DFT results

Task: estimate the PBEsol result for HfZr3O8 (hafnium zirconium oxide) (P-4m2, no. 115) (under uniaxial strain of -3% in the [110] direction, other dimensions fixed).
Answer: average nearest-neighbor distance ⟨dNN⟩ 2.059 angstrom, smallest first-neighbour distance of oxygen 2.054 angstrom and maximum first-shell O–neighbour separation r_max 2.061 angstrom

Task: estimate the LDA result for rock salt yttrium monoantimonide.
Answer: average volume per atom 28 Å^3/atom
Experiment gives YSb (Fm-3m) a volume of 29.28 Å³/atom (diffraction).

Q: What does optB88-vdW give for MoSeTe (P-6m2) (P-6m2 order with 7% unlike pairs) (remark: doubtful: it includes the strain energy of another functional's geometry)?
A: The relative energy taking the P-6m2 atomic ordering with 0% unlike-species pairs as zero is -0.444 meV atom⁻¹.

Task: estimate the r2SCAN result for ZrSi3O8 (P-4m2, no. 115).
Answer: electron effective mass m* 0.73 m₀

Task: estimate the PBEsol result for corundum-type Mg4Ta2O9 (P-3c1, no. 165).
Answer: average volume per atom 11 Å^3/atom
When it is measured, the volume is 10.82 Å³/atom (diffraction).

Q: What does GW (G₀W₀@PBE) give for FeSi-type ruthenium monosilicide (P213, no. 198) (under biaxial strain of +2% in the (001) plane) (remark: doubtful: the step to a band edge, which was taken from another method's bands, may not hold here)?
A: The calculated energy gap is 0.2 eV.
Experiment gives unstrained RuSi (P213) a band gap of 0.31 eV (activated resistivity).

Q: What does TPSS give for MoRe intermetallic (P3m1, no. 156) (8 GPa)?
A: The N(E) within ~0.2 eV of EF is 1.099 states/eV per atom and the average vF is 3.795 10⁵ m/s.

Task: estimate the r2SCAN result for Cd2SSe (Cm, no. 8) (shear strain of +3% between the [100] and [010] directions).
Answer: calculated minimum direct energy gap 1.211 eV

Task: estimate the LDA result for SnTiS2Se2 (P3m1, no. 156) (under biaxial strain of +0.5% in the (0001) plane).
Answer: E_strained − E_unstrained 0.380 meV atom⁻¹ and average in-plane stress (σxx + σyy)/2 (tensile > 0) 0.762 GPa

Task: estimate the HSE06@PBE result for ditantalum pentoxide (Pmmn, no. 59).
Answer: calculated minimum direct energy gap 4.680 eV
In experiments on Ta2O5 (Amm2), the band gap is 4.0 eV (powder, diffuse reflectance).

Q: What does PBE give for ZrMg (P4/mmm) (on the lattice of PdMg)?
A: The calculated energy gap is 0.0 eV.

Task: estimate the WC result for Mg2LiPd intermetallic (Fm-3m, no. 225).
Answer: N(E) within ~0.2 eV of EF 0.400 states/eV per atom and average vF 8.320 10⁵ m/s

Q: What does SevenNet-l3i5 (machine-learned potential) give for TaNbCN (P3m1, no. 156)?
A: The energy difference ΔE with respect to the Imm2 ordered configuration is -0.226 meV atom⁻¹.

Task: estimate the optB88-vdW result for vacancy-ordered double perovskite cesium hexachloroplatinate(IV).
Answer: calculated minimum direct energy gap 1.729 eV
Experimentally, it has an optical gap of 2.16 eV (powder).

Q: What does PBEsol give for Mo4AlS8 (F-43m) (-0.75% biaxial strain in the (001) plane)?
A: The mass density is 4.954 g/cm^3, the average nearest-neighbor distance ⟨dNN⟩ is 2.307 angstrom, the smallest first-neighbour distance of aluminum is 2.262 angstrom, the maximum first-shell Al–neighbour separation r_max is 2.262 angstrom and the relative change in the (001) interplanar spacing is 0.688 %.

Q: What does PBEsol give for MnPtCo6 intermetallic (P4/mmm, no. 123) (shear strain of +3.38% between the [001] and [100] directions) (remark: not the ground state)?
A: The largest on-site spin moment is 2.341 Bohr magnetons and the shear stress is 4.791 GPa.

Q: What does PBE give for FeIrNi2 intermetallic (Pmm2, no. 25) (under uniaxial strain of +1.5% in the [010] direction, other dimensions fixed)?
A: The N(E) within ~0.2 eV of EF is 1.188 states/eV per atom, the spin polarization P close to the Fermi level is -1.79 %, the largest on-site spin moment is 2.890 Bohr magnetons, the E_strained − E_unstrained is 2.416 meV atom⁻¹ and the uniaxial stress σ (positive in tension) is 4.502 GPa.

Task: estimate the PBE result for SnGeSi6 (P-42m, no. 111).
Answer: average volume per atom 22 Å^3/atom

Q: What does PBE give for VAl intermetallic (P4/mmm, no. 123)?
A: The average volume per atom is 14 Å^3/atom.

Q: What does PBEsol give for SrPb intermetallic (Cmcm, no. 63)?
A: The average volume per atom is 35 Å^3/atom.
In the lab, it shows a volume of 35.66 Å³/atom (diffraction).

Q: What does PBE give for NaLaSn2O6 (sodium lanthanum tin oxide) (Fm-3m, no. 225) (12 GPa)?
A: The shear modulus (VRH average) is 98.61 GPa, the Hill Young's modulus EH is 255.3 GPa, the C11 is 392.4 GPa, the C12 is 114.3 GPa and the C44 is 78.12 GPa.

Q: What does Tersoff (force field) give for 4H-carborundum (P63mc, no. 186) (7.5 GPa)?
A: The average volume per atom is 10 Å^3/atom.
Experiment gives SiC (R3m) at ambient pressure a volume of 10.36 Å³/atom (diffraction).

Q: What does HSE06 give for K4Cl3Br (R-3m, no. 166) (+3% (0001) biaxial strain, out-of-plane dimension fixed)?
A: The calculated energy gap is 5.8 eV.

Q: What does PBEsol+D3 give for In4SeS3 (P1) (-1.5% biaxial strain in the (001) plane)?
A: The hole effective mass (harmonic mean over directions) is 0.323 m₀.

Task: estimate the PBE result for tetragonal copper tetraiodomercurate (+1.2% strain applied along the [110] axis).
Answer: electron effective mass m* 0.19 m₀

Q: What does PBE give for Mo2Ru3 intermetallic (R-3m, no. 166) (under biaxial strain of +1% in the (10-10) plane)?
A: The relative change in the (10-10) interplanar spacing is -0.901 %.

Q: What does PBEsol give for 211 MAX phase Nb2AlC (under biaxial strain of +2% in the (11-20) plane)?
A: The calculated energy gap is 0.0 eV.
In the lab, unstrained Nb2AlC (MAX phase, P63/mmc) shows a band gap of 0 eV (a metal, no gap).

Task: estimate the LAK result for TiPtSi2 (titanium platinum silicide) (Pmmm, no. 47) (remark: doubtful: it includes the strain energy of another functional's geometry).
Answer: formation energy -0.4 eV per atom

Q: What does r2SCAN give for ZrTaNbSi6 (P2)?
A: The average nearest-neighbor distance at the 10-coordinate Nb site is 2.734 angstrom.

Q: What does PBE give for LuScAl2O6 (P21/c)?
A: The calculated minimum direct energy gap is 3.128 eV.

Q: What does EAM (force field) give for Ti4CoNiCu2 intermetallic (P4mm, no. 99) (+3.6% (110) biaxial strain, out-of-plane dimension fixed)?
A: The E_strained − E_unstrained is 28.25 meV atom⁻¹ and the average in-plane stress (σxx + σyy)/2 (tensile > 0) is 7.807 GPa.

Q: What does vdW-DF-cx give for ZrSnS3Se (P3m1, no. 156) (remark: doubtful: it includes the strain energy of another functional's geometry)?
A: The formation energy is -1.0 eV per atom.